WPd (space group P4/nmm) by HSE06 → density of states within about 0.2 eV of the Fermi level 0.745 states/eV per atom, mean Fermi velocity 3.643 10⁵ m/s
4H-carborundum (space group P63mc, No. 186), +1.5% shear strain between [1-100] and [11-20] by TASK → electron effective mass 0.33 electron masses; vs experiment: unstrained SiC (4H, P63mc): electron mass 0.36 m_e (conductivity)
Ta2Co (space group I4/mcm) by EAM (force field) → volume 15.7 Å³ per atom; vs experiment: volume 15.49 Å³/atom (diffraction)
Lu3CuO6 (space group P-1, No. 2), -3% uniaxial strain along [010] by r2SCAN → volume 12.1 Å³ per atom